In the lab, unstrained S (Fddd) shows a volume of 26.15 Å³/atom (293 K, diffraction). r2SCAN+D3(BJ) gives S (C222_1) (+0.75% (001) biaxial strain) a cell volume per atom of 25 Å3/atom. r2SCAN predicts that K6Au2SeS3 (R3) has a cell volume per atom of 32 Å3/atom.